GW (G0W0@PBE) predicts that rock salt potassium iodide has a calculated lowest direct bandgap of 6.295 eV. Experimentally, it has a band gap of 6.0 eV (rocksalt).

DFT-PBEsol predicts that hexagonal tungsten carbide (space group P-6m2) (+1.5% (10-10) biaxial strain) has a volume of 10.5 Å³/atom. As measured, unstrained WC (P-6m2) has a volume of 10.38 Å³/atom (300 K, diffraction).

PBE+D3(BJ) predicts that ZnSiN2 (space group R3m) (+1.5% biaxial strain in the (0001) plane) has a bulk modulus B<sub>0</sub> of 163 GPa.

DFT (r2SCAN) gives 2H-silver (+1% (0001) biaxial strain) a calculated E<sub>gap</sub> of 0.00 eV. When unstrained Ag (phase not stated) is measured, the band gap is 0 eV (a metal, no gap).